Calculated properties

SrCrO2 (P4/mmm) by PBE+rVV10L+U => maximum atom-resolved spin moment 3.543 Bohr magnetons
VSnSe4 (P2/m) by optB88-vdW (remark: doubtful: it includes the strain energy of another functional's geometry) => ΔH_f -0.46 eV/atom
TaNiAl2 (I-4m2) by LDA => N(E) within ~0.2 eV of E_F 0.757 states/eV per atom, Fermi-surface average of v_F 3.168 10⁵ m/s
TaVP2 (Imm2), (010) surface, 4.9 Å film by PBE => surface formation energy 2.71 J/m²
orthorhombic IrSi, (001) facet, 6.3 Å film by PBEsol => work function φ 4.97 eV [lab value: IrSi (Pnma): work function 5.08 eV (photoemission in UHV)]
FeRu3 (P6_3/mmc), (0001) facet, 10.4 Å film by PET-OMat-S (machine-learned potential) => surface formation energy 2.35 J/m²
Co2Cu (P-3m1), (10-10) facet, 10.7 Å film by PBE => work function φ 4.20 eV
dhcp Au, (0001) facet, 16.7 Å film by PBEsol => N(E) within ~0.2 eV of E_F 0.313 states/eV per atom
ordered Hf0.5Ti0.5O2 (P2_1), (100) facet, 9.9 Å film by PBE+U => computed VBM–CBM gap 2.63 eV [lab value: Hf0.5Ti0.5O2 (orthorhombic, Pbcn): optical gap 3.42 eV (nanostructure, nanocrystalline sputtered film, allowed indirect transition, optical transmission)]
ordered InP0.5Sb0.5 (R3m), (11-20) facet, 8.8 Å film by PBE (remark: doubtful: the smearing may have much effect on the result) => conduction band minimum below the vacuum level 3.87 eV
YSi2NbO8 (I-4), point defect P_O (site 1 of 2), 1 in 16 by PBEsol => substitutional energy 6.70 eV
LiAlH4 (P-43m), (110) facet, 5.7 Å film by HSE06 => computed min. direct gap 6.037 eV
BaMgSe2 (R-3m), point defect P_Se, 1 in 14 by PBE => substitutional energy 2.65 eV
B1 ScP, (001) facet, 13.3 Å film by PBE => mean nearest-neighbour distance 2.621 Å, z_max − z_min of the slab's atomic positions 10.78 Å, minimum distance between any two atoms 2.569 Å
ordered Cd0.5Hg0.5Te, thin (11-20)-oriented layer, about 9 Å thick ({110} on the underlying cubic axes), with Se for the outermost Te by BLYP => conduction band minimum below the vacuum level 4.29 eV
TaSiC2 (R3m), neutral point defect H_i, 28-atom cell, from the pure elements by r2SCAN => ΔE_f 0.26 eV